Computed values

Q: What does HSE06 give for CuNbO3 [C2/m] (under biaxial strain of +3% in the (100) plane, other dimensions fixed)?
A: The computed band gap is 2.38 eV.
As measured, unstrained CuNbO3 (C2/m) has a band gap of 2.0 eV (approximate value).

Q: What does r2SCAN0 give for CaFeOS [Cmc21]?
A: The computed band gap is 3.90 eV.
Measurements on CaFeOS (polar hexagonal layered, CaZnOS type, P63mc) find a band gap of 1.43 eV (powder, diffuse reflectance UV-visible spectroscopy).

Task: estimate the HSE06 result for scandium niobate [I41/a].
Answer: computed band gap 4.95 eV
In experiments on ScNbO4 (monoclinic wolframite-type, P2/c), the band gap is 4.8 eV (powder, UV-vis diffuse reflectance).

Q: What does HSE06 give for ordered Sn0.125Si0.875 [Cm]?
A: The computed band gap is 0.79 eV.

Task: estimate the DD-RSH-CAM result for AuC2N3 [Cmcm] ((001)-plane biaxial strain: +2.4%) (remark: doubtful: the step to a band edge, which was taken from another method's bands, may not hold here).
Answer: computed band gap 4.98 eV

Q: What does M08-SO give for Cd3HgS2Te2 [R3m]?
A: The computed band gap is 1.94 eV.

Q: What does HSE06 give for La2AlTe [Cmcm] (in the unit cell of La2InTe)?
A: The computed band gap is 0.00 eV.

Q: What does LDA give for GeBi2S2Te2 [R3m]?
A: The computed band gap is 0.00 eV.